ordered In0.6Al0.4P in I-4m2, (100)-oriented surface, 8.1 Å film by r²SCAN → ionization energy 5.55 eV
MoSSe in Cm, two-dimensional (2D) nanosheet, 1 layer by HSE06@PBE → calculated band gap 2.01 eV; vs lab value: MoSSe (P3m1): optical gap 1.78 eV (film, 1 layer, 0 K, photoluminescence of the neutral exciton)
Y2Ga2AlInN6 in P1 by PET-MAD-S 1.6+D3(BJ) (machine-learned potential) → shear modulus (Hill average) 62.12 GPa, Young's modulus (Hill average) 164.9 GPa, highest zone-centre vibration of the computed cell 725.5 cm⁻¹, energy of mixing from YGaAlN3 and YGaInN3 in the Cc structure 16.09 meV/atom
Bi2Sb2S3Te3 in Cm, (010)-oriented surface, 8.3 Å film by PBE → calculated band gap 1.03 eV
NbSiAs in P4/nmm, (100) surface, 10.4 Å film by PBE → density of states within about 0.2 eV of the Fermi level 0.415 states/eV per atom
ordered W0.75Mo0.25S2 in P-6m2, Bi(S) (site 1 of 4), 1 in 24 by rVV10 (remark: doubtful) → net spin moment of the cell 0.500 μB, largest spin moment on one atom 0.081 μB
Ru-Ni-Al compound RuNiAl4 in R-3m by LDA → density of states within about 0.2 eV of the Fermi level 0.544 states/eV per atom
In2NP in P3m1, (11-20)-oriented surface, 7.8 Å film by r²SCAN+D3(BJ) → electron affinity 4.61 eV
quartz (silicon(IV) oxide) in P3_221 by r²SCAN+rVV10 → calculated band gap 6.13 eV; vs lab value: band gap 8.9 eV (hexagonal, direct)
ordered Sc0.5In0.5N, slab model of the (11-20) surface, about 7 Å thick, with Ga for the outermost Sc by RPBE → ionization energy 5.56 eV
B1 lead monotelluride, (110)-oriented surface, 18.6 Å film by HSE06@PBE → ionization energy 5.05 eV; vs lab value: PbTe (Fm-3m): ionisation energy 5 eV (sum of gap and electron affinity)
InSc3O6 in R3 by PBEsol → hole mass (harmonic mean over directions) 2.173 m_e
Cd3Se2Te in P2_1, Sb(Se) (site 1 of 2), 1 in 8 by PET-OMat-S (machine-learned potential) → substitution energy 1.83 eV
SnPbGe2 (tin lead germanide) in P3m1, (11-20)-oriented surface, 4.5 Å film by PBE → ionization energy 4.59 eV
rocksalt indium mononitride, (001)-oriented surface, 9.3 Å film by r²SCAN → surface energy 0.99 J/m2
ordered Hf0.5Zr0.5S2 in P2_1/c, (010)-oriented surface, 12.5 Å film by PBE → calculated band gap 0.99 eV
CSi2O6 in C2, neutral Va(Si), 36-atom cell by PBEsol → net spin moment of the cell 4 μB, largest spin moment on one atom 0.573 μB
W3MoTe3Se5 in Pm by PBE (remark: doubtful: it includes the strain energy of another functional's geometry) → energy of mixing from W3MoTe8 and W3MoSe8 in the Pm structure -9.261 meV/atom
Cu2ZnSnSe4 (copper zinc tin selenide) in I-42m, Pb(Cu), 1 in 8 by MACE-MPA-0 (machine-learned potential) → substitution energy 0.75 eV
HfCuGe in I4/mmm by revPBE → calculated band gap 0.00 eV
Al5PAs4 in R3m, (11-20) surface, 4.0 Å film by PBE → ionization energy 5.70 eV
ZrBr4 in P2/c by PBE+D3(BJ) → mean distance from Br to its nearest neighbour 2.570 Å
Ti3Co3GeSi2 in P-6 by PBE → density of states within about 0.4 eV of the Fermi level 0.733 states/eV per atom
Co3Ni2 in C2/m by PET-OMat-S (machine-learned potential) (remark: without LO-TO splitting) → top optical phonon 258 cm-1
TiTa2Al9 in C2/m by r²SCAN → energy of formation -0.40 eV/atom
α-Fe2O3 in R-3c, (0001) surface, 8.8 Å film by r²SCAN → ionization energy 3.64 eV; vs lab value: Fe2O3 (hematite (alpha, corundum type), R-3c): ionisation energy 6.6 eV (film, photoelectron spectroscopy)
AgO4I in I-42m, (110) surface, 11.1 Å film by PBEsol → ionization energy 6.85 eV
δ-titanium(III) nitride, neutral N(i), 32-atom cell, N-rich by PET-MAD-S 1.6 (machine-learned potential) → defect formation energy 4.55 eV
B2 CoFe in Pm-3m, Mn substituting for Fe, 1 in 16 by PBE → lattice constant a 2.849 Å, mean distance from the doped site to its 8 nearest neighbours 2.486 Å, change in volume per atom 0.316 %
ordered Sn0.5Si0.5O2 in P2_1, P(O) (site 7 of 8), 1 in 16 by PBEsol → calculated widest gap near the Fermi level 1.106 eV, calculated gap between filled and empty levels 1.106 eV
TiTaSi2 (titanium tantalum silicide) in P-6m2, (11-20)-oriented surface, 8.7 Å film by PBE → work function 3.14 eV
monoclinic zirconium(IV) oxide in P2_1/c, (001)-oriented surface, 5.2 Å film by HSE06@PBE → ionization energy 8.29 eV